Simulation summary

crystal & space group & system & measured & method & remark & magnetic moment [μB per atom] \\
\hline
RbTlMnO4 & P1 & - & - & PBE+U & - & 0.1 \\
FeNi2TeO6 & R3 & - & - & r²SCAN & not the ground state & 0.8 \\
Bi2CoAlO6 & Pmm2 & - & - & LDA+U & not the ground state & 0.4 \\
Zn2FeSi & Fm-3m, No. 225 & at a pressure of 12 GPa & - & PBE & - & 0.4 \\
α′-FeCo & - & - & saturation moment per atom 2.4 μB (nearly complete atomic order) & PW91 & - & 2.3 \\
TiHf2VO8 & P2 & on the lattice of TiHf2NbO8 & - & PBEsol & - & 0.1 \\
L10 CoPd & - & - & CoPd (alloy, Fm-3m): saturation moment per atom 1.165 μB (magnetic induction) & PBE & - & 1.1 \\
ScBi2FeO6 & R3, No. 146 & +4.5% [11-20]/[0001] shear strain & - & LDA+U & not the ground state & 0.5 \\
CsMgVF6 & Imma, No. 74 & - & - & r²SCAN & - & 0.2 \\
VO2 & P-3m1, No. 164 & - & - & PBE+D3(BJ) & - & 0.3 \\
CoZrO3 & R3c, No. 161 & - & - & PBE & - & 0.0 \\
CaNi4O8 & R-3m, No. 166 & -1.2% isotropic strain within the (0001) plane & - & LDA & - & 0.1 \\